Benchmark for K3LuSi3O9 (Pmn21)

Volume. Calculations give 15.87 Å³/atom with r²SCAN. In the lab it is 16.55 Å³/atom (diffraction).